InAl7N5P3 (space group Pm) by LDA → volume 14 Å³/atom
MgAgS2O6 (space group C2/m) by r2SCAN+D3(BJ) → volume 13 Å³/atom
BaGeAs2O8 (space group C2/m), +1% equibiaxial strain in (001) by PBEsol → volume 14 Å³/atom
NbTa3 (space group Immm), at 8 GPa by rSCAN → volume 17 Å³/atom
Sn2TiO4 (space group P-3m1) by r2SCAN+rVV10 → volume 17 Å³/atom
LaZn2Ga3 (space group P6/mmm) by PBEsol → volume 18 Å³/atom
Fe7Al2 (space group P-3m1) by MEAM (force field) → volume 12 Å³/atom
CdIn2S4 (space group I4/m) by HSE06 → volume 27 Å³/atom [experiment: CdIn2S4 (Fd-3m): volume 22.48 Å³/atom (diffraction)]
Hg4Te3Se (space group P-43m) by PBEsol+D3(BJ) → volume 32 Å³/atom
Co2PdAl3 (space group P-3m1) by PBEsol → volume 12 Å³/atom
Ba2ZrPbO6 (space group Fm-3m), uniaxially strained by +0.5% along [111] by vdW-DF-C09 → volume 15 Å³/atom
MgZrIrIn (space group F-43m), +3% equibiaxial strain in (001) by PET-OMat-S (machine-learned potential) → volume 19 Å³/atom
MnMo3Co4 (space group I4/mmm) by MACE-MPA-0 (machine-learned potential) → volume 12 Å³/atom
InS (indium(II) sulfide) (space group Pnnm) by LDA (remark: doubtful: it relaxed to a cell whose proportions differ from the given one's by over 8%) → volume 22 Å³/atom [experiment: volume 23.29 Å³/atom (diffraction)]
LaYBi (space group Fmmm) by r2SCAN → volume 31 Å³/atom
Ag2Ga2S3Te (space group C2), -0.75% equibiaxial strain in (010) by revPBE0 → volume 24 Å³/atom